Compound, Symmetry, Case, Method, Remark, Result, lab value
FeB-type HfSi, Pnma, "(001) surface, 15.6 Å film", DFT (r2SCAN), -, theoretical Eg 0.0 eV, -
layered hexagonal AlN, P63/mmc, "(0001) surface, 6.3 Å film", DFT (PBE), -, theoretical lowest direct band-gap energy E_dir 3.762 eV, "AlN (F-43m): smallest direct gap 5.93 eV (film, spectroscopic ellipsometry)"
rutile MoO2, "P42/mnm, #136", "neutral Mo vacancy defect, 24-atom simulation cell, O-rich chemical potentials", DFT (PBE), doubtful, formation enthalpy -4.8 eV, -
(010) GaAl2Li3O6 surface, "C2/m, #12", 12.8 Å slab, DFT (r2SCAN), -, valence band maximum below the vacuum level 6.2 eV, -
PbSn2Si5, "Pm, #6", -, DFT (PBE), -, formation energy 0.2 eV atom⁻¹, -
SnNbS4, "P2/m, #10", "two-dimensional (2D) nanosheet, 1L", r²SCAN+D3(BJ)-ATM, -, cleavage energy Ecl 0.3 J m⁻², -
Bi4O4Cl3Br, "Amm2, #38", "neutral Bi vacancy defect (site 2 of 3), periodic cell with 24 atoms", DFT (PBE), -, theoretical widest band gap in the vicinity of the Fermi level 2.607 eV; theoretical E_gap (HOMO-LUMO) 0.000 eV, -
Ga4TeSSe2, P3m1, -, GW (G0W0@PBE), -, theoretical Eg 1.3 eV, -
(0001) hcp Fe surface, -, 3.8 Å slab, DFT (PBEsol), doubtful, mean density of states in a window of roughly ±0.2 eV centred on EF 1.915 states/eV per atom, -
ordered In0.5Ga0.5S, "P63mc, #186", "neutral In vacancy defect, 32-atom supercell at +1.5% equibiaxial strain parallel to (0001), pure elements as reservoirs", PBE+D3(BJ), -, formation enthalpy 3.3 eV, -
Zn5SeTe4, I-4, "(100) surface, 14.2 Å film", DFT (PBEsol), -, E_vac − E_CBM 4.0 eV, -
TiCo, -, "thin (110)-oriented layer, around 8 angstroms thick, outermost titanium swapped out for gallium", DFT (PBE), -, average nearest-neighbor distance 2.474 Å; thickness between the outermost atoms 6.222 Å; distance from a substituent to the closest unsubstituted atom of the slab 2.576 Å, -